## SnNb<sub>3</sub>Se<sub>6</sub>Te<sub>2</sub> (P3m1, #156), at 4.5 GPa
HSE06 results
electronic DOS in a window of about ±0.4 eV centered on the Fermi energy: 0.445 states/eV per atom

## Ba3SrMg2Si4O14 (Cm), +1% uniaxial strain along [010]
rigid-ion Morse (force field) results
strain-induced change in total energy: 0.478 meV per atom
uniaxial normal stress (compression negative): 0.985 GPa

## SrTiO3 (R-3c)
HSE06 results
V/N: 11.8 Å³ per atom
experiment: SrTiO3 (Pm-3m): volume 11.91 Å³/atom (diffraction)

## Sc<sub>2</sub>Ge<sub>2</sub>Se<sub>7</sub> (C2/m, #12)
r2SCAN results
formation energy: -0.83 eV atom⁻¹

## CaZrSeO<sub>6</sub> (P312, #149)
PET-OMat-S (machine-learned potential) results
remark: without LO-TO splitting
top zone-centre optical mode: 657 cm⁻¹

## Ga<sub>2</sub>Si<sub>2</sub>Se<sub>7</sub> (C2/m, #12)
PBEsol+D3(BJ) results
remark: doubtful: it includes the strain energy of another functional's geometry
formation energy: -0.16 eV atom⁻¹

## LuLi₃As₂ (P3̄m1, #164)
SevenNet-l3i5 (machine-learned potential) results
lowest zone-center optical phonon frequency (negative if imaginary): 101.7 cm⁻¹

## β-tin, [001] axis strained uniaxially by +1.2%
r2SCAN results
mean transverse normal strain: -0.295 %